Computed values

Zr<sub>5</sub>Os intermetallic (space group C2/m, no. 12), (2 0 1) facet
functional: DFT-r2SCAN
surface formation energy: 1.7 J/m^2

orthorhombic Mn<sub>3</sub>V<sub>2</sub>O<sub>8</sub>
functional: r2SCAN+DMFT at 600 K with no U on the anions, paramagnetic, at long wavelengths
DMFT refractive index n in the long-wavelength limit: 2.30

ordered Mg<sub>0.5</sub>Hg<sub>0.5</sub>Te (space group R3m, no. 160)
functional: a calculation of effective masses (r2SCAN on HSE06's structure, without spin-orbit coupling)
splitting between the spin-up and spin-down valence band maxima: 0.00 eV

Sr2Ca3Bi4 (space group P21/c)
functional: r2SCAN+rVV10
magnetic moment: 0.0 μB/atom

α-UO<sub>3</sub> (space group P-3m1, no. 164), NM calculation
functional: DFT-HSE06
calculated E<sub>g</sub>: 3.1 eV
experiment: UO3 (P-3m1): band gap 2.26 eV (film, UV-vis spectroscopy)

titanium silicide (Ti<sub>3</sub>Si<sub>2</sub>) (space group P4/mbm, no. 127)
functional: r2SCAN, for the best-conducting or the mean polarisation
remark: above a zero of ε1 at 0.93 eV that is too damped to count
lowest plasmon excitation energy (polarization-averaged or polarized along the best-conducting direction): 18.55 eV

K3Ag9Sb4S12 (space group I-4)
functional: an optimally tuned hybrid with spin-orbit coupling
calculated E<sub>g</sub>: 2.9 eV

Sc2InO (space group P63/mmc), temperature: 300, grain: 20
functional: Boltzmann equation in r2SCAN
mean relative phonon linewidth at 300 K (BTE, r2SCAN): 0.74 %
r2SCAN BTE coherent share of κ<sub>lat</sub> at 300 K: 0.61 %

scandium titanium nitride (ScTi<sub>2</sub>N) (space group Cmmm, no. 65)
functional: DFT-r2SCAN
spectral bandwidth of optical hyperbolicity: 0.00 eV
chroma in the L*a*b* color space: 12
L*: 78
a* (+ red, − green): 0.00
CIELAB yellow-blue coordinate b*: 12
lowest principal plasma energy: 3.16 eV

Ga3O3N (space group R-3m)
functional: r2SCAN+rVV10
atomic volume: 10 Å³/atom

thallium bismuth oxide (TlBi<sub>2</sub>O<sub>6</sub>) (space group P4<sub>2</sub>/mnm, no. 136)
functional: DFT-HSE06
ρ: 9.23 g/cm³
formation energy with respect to competing phases: 80 meV per atom

nickel germanide (Ni<sub>3</sub>Ge<sub>2</sub>) (space group Pnma, no. 62)
functional: DFT-r2SCAN
ρ: 8.54 g/cm³
formation energy with respect to competing phases: -2 meV per atom
atomization energy per atom: 4.61 eV per atom
DOS at the Fermi level: 0.57 per eV per atom

β-As2Te3 (space group R-3m)
functional: r2SCAN+rVV10
frequency of the highest optical mode at q = 0 neglecting LO–TO splitting: 206 cm^-1
experiment: highest zone-centre phonon 198.3 cm⁻¹ (powder, 295 K, Raman scattering)

Ti2MoPd (space group P4/mmm)
functional: DFT-r2SCAN
median-to-maximum ratio of the plasma frequencies along the three principal axes: 1
solar absorptance α<sub>s</sub> (flat surface): 38 %
visible light transmittance of a film 200 nm thick: 0.00 %
−ε′/ε″ (555 nm): 0.18
optical reflectance for 555 nm light: 63 %
polarization-dependent reflectance difference (555 nm): 6 points

GdAg4Cd (space group F-43m), (111) surface
functional: DFT-r2SCAN
surface formation energy: 1.0 J/m^2

lanthanum gallium germanide (La<sub>3</sub>Ga<sub>4</sub>Ge<sub>4</sub>) (space group P2/m, no. 10)
functional: DFT-r2SCAN
lowest principal value of ρ<sub>e</sub>-ph at 300 K from r2SCAN with any correction for spin-orbit interaction: 28.50 μΩ·cm